Calculated properties

formula; symmetry; method; remark; incompressibility [GPa]; experiment
Ga3SbN4; Amm2; GFN1-xTB (tight binding); doubtful: it relaxed to a cell whose proportions differ from the given one's by over 8%; 95; -
WC-type molybdenum mononitride; -; SevenNet-0 (machine-learned potential); -; 329; MoN (P63mc): bulk modulus = 345 GPa (powder, synchrotron X-ray diffraction in a diamond anvil cell)
WMoS2Se2; P-6m2; MACE-MPA-0+D3(BJ) (machine-learned potential); -; 54; -
yttrium hexaboride (YB6); Pm-3m; MACE-MPA-0 (machine-learned potential); -; 168; bulk modulus = 165.9 GPa (cubic CaB6-type, 300 K, synchrotron X-ray diffraction in diamond anvil cell)
InGaS2; P63mc; PET-MAD-S 1.6+D3(BJ) (machine-learned potential); -; 35; -
rock-salt yttrium monosulphide; Fm-3m; optB88-vdW; -; 100; bulk modulus = 96.95 GPa (single crystal, from ultrasonic single-crystal elastic constants)
blue gold (AuIn2); -; PBE; -; 56; -
Fe2RhCo; Cmmm; MACE-MPA-0 (machine-learned potential); -; 204; -